compound & space group & system & functional & result & experiment \\
\hline
Cd$_2$AuI$_7$ & I2$_1$2$_1$2$_1$, no. 24 & - & DFT-PBE & net magnetization 0.0 μB/atom & - \\
K$_3$FeO$_4$ & P2$_1$2$_1$2$_1$, no. 19 & - & r²SCAN+U & crystallographic density D$_x$ 2.92 g cm⁻³; decomposition energy (negative if stable) 2 meV/atom & - \\
Li$_2$BeF$_4$ & Fd-3m, no. 227 & - & DFT-PBE & heat of formation -3.1 eV per atom & Li2BeF4 (hexagonal, R-3): formation enthalpy -2272.7 kJ/mol, or -3.365 eV/atom (298 K) \\
KYMn2Te4 & Cm & - & DFT-r2SCAN & heat of formation -1.1 eV per atom & - \\
Mg(OH)Cl & P6$_3$mc, no. 186 & - & r²SCAN+D3 & average volume per atom 12 Å3/atom & - \\
CdNi(CN)$_2$ & Cm, no. 8 & - & r²SCAN+rVV10 & crystallographic density D$_x$ 4.40 g cm⁻³; decomposition energy (negative if stable) 419 meV/atom; E$_{coh}$ per atom 4.85 eV per atom; density of states at the Fermi level 0.21 per eV per atom & - \\
Co$_2$VSn & Fm-3m, no. 225 & - & DFT-r2SCAN & crystallographic density D$_x$ 8.95 g cm⁻³; decomposition energy (negative if stable) -2 meV/atom; E$_{coh}$ per atom 4.43 eV per atom; density of states at the Fermi level 0.91 per eV per atom & - \\
Li$_2$Gd$_3$Mg$_{13}$Ru$_2$ & P4/mmm, no. 123 & - & DFT-r2SCAN & crystallographic density D$_x$ 3.76 g cm⁻³; decomposition energy (negative if stable) 23 meV/atom; E$_{coh}$ per atom 2.59 eV per atom; density of states at the Fermi level 0.40 per eV per atom & - \\
Ac3ThPSe5 & Pmn21 & - & DFT-HSE06 & computed E$_g$^dir 1.05 eV & - \\
rutile-type SiO$_2$ & - & - & r²SCAN0 & average volume per atom 8 Å3/atom & volume 7.75 Å³/atom (diffraction) \\
PdSn & Pnma & no spin & DFT-r2SCAN & heat of formation -0.5 eV per atom & - \\
Mg$_2$IrH$_5$ & P4/nmm, no. 129 & - & DFT-r2SCAN & average volume per atom 9 Å3/atom & - \\
RbMnFeSe$_3$ & Ama2, no. 40 & - & r²SCAN+rVV10 & crystallographic density D$_x$ 4.46 g cm⁻³; decomposition energy (negative if stable) 57 meV/atom; E$_{coh}$ per atom 3.76 eV per atom & - \\
Zr$_2$Ta$_3$Cl$_2$ & P-4m2, no. 115 & - & DFT-PBE & net magnetization 0.0 μB/atom & - \\
Cs$_6$Tl$_2$Pb$_3$Sn$_4$ & P1, no. 1 & - & DFT-r2SCAN & heat of formation -0.3 eV per atom & - \\
EuMgAlO4 & R3m & - & DFT-r2SCAN & average volume per atom 12 Å3/atom & - \\
LiFeO$_2$ & R-3m, no. 166 & - & r²SCAN+U & maximum local moment m$_{max}$ 0.93 Bohr magnetons; magnetisation μ$_{0M}$ 0.35 T & LiFeO2 (tetragonal, I41/amd): ordered moment 4.5 μB (for Fe, 77 K) \\
Ta4Al3 & P6/mmm & - & DFT-r2SCAN & crystallographic density D$_x$ 11.54 g cm⁻³; E$_{coh}$ per atom 6.34 eV per atom; density of states at the Fermi level 0.68 per eV per atom & - \\
Co$_3$PtH & Pm-3m, no. 221 & - & DFT-r2SCAN & crystallographic density D$_x$ 12.45 g cm⁻³; decomposition energy (negative if stable) 98 meV/atom; E$_{coh}$ per atom 4.43 eV per atom; density of states at the Fermi level 0.67 per eV per atom & - \\
SrAcCrO$_4$ & I4mm, no. 107 & - & r²SCAN+U & net magnetization 0.0 μB/atom & - \\
Gd2AlGe2H & P4/mbm & - & DFT-r2SCAN & net magnetization 0.0 μB/atom & - \\
SrB$_6$O$_{10}$ & P1, no. 1 & - & DFT-r2SCAN & average volume per atom 8 Å3/atom & - \\
BaSc2F8 & Cmmm & - & r²SCAN+rVV10 & net magnetization 0.0 μB/atom & - \\
N$_2$S$_3$O$_2$·H$_2$O & Cm, no. 8 & - & r²SCAN+D4 & computed bandgap energy 1.9 eV & - \\